Calculated properties

Calculations on In2Au3P5 (space group R3m) with HSE yield a cell volume per atom of 22.8 Å³ per atom. Calculations on Cs2GeF2Cl4 (space group I4/mmm) (under an applied pressure of 4 GPa) with r2SCAN+D3(BJ) yield a cell volume per atom of 23.1 Å³ per atom. Calculations on InAl3Ga3P4Sb3 (space group Cm) with PET-OMat-S+D3(BJ) (machine-learned potential) yield a cell volume per atom of 24.2 Å³ per atom. With GGA-PBEsol, we obtain for ordered Hf0.5Ti1.5SiC3 (space group P3m1) a cell volume per atom of 12.4 Å³ per atom. With r2SCAN+rVV10, we obtain for LaInN (space group P4/nmm) a cell volume per atom of 25.6 Å³ per atom. Calculations on Sr2AgAl (space group C2) with HSE yield a cell volume per atom of 33.6 Å³ per atom. Calculations on TiSe2 (space group P63mc) with optB88-vdW yield a cell volume per atom of 22.9 Å³ per atom. In experiments on TiSe2 (P-3m1), the volume is 21.60 Å³/atom (diffraction). Calculations on InSbSe (space group Pm) with rVV10 yield a cell volume per atom of 34.4 Å³ per atom. Calculations on PdNiGaAl (space group P4mm) with r²SCAN yield a cell volume per atom of 13.1 Å³ per atom. Calculations on ZrTiNi (space group P4/nmm) with GGA-PBEsol yield a cell volume per atom of 16.0 Å³ per atom. With HISS, we obtain for Pt3Ni2Au (space group P4/mmm) (at 5 GPa) (remark: doubtful) a cell volume per atom of 14.2 Å³ per atom. Calculations on BeS (space group P-3m1) with LDA yield a cell volume per atom of 15.0 Å³ per atom.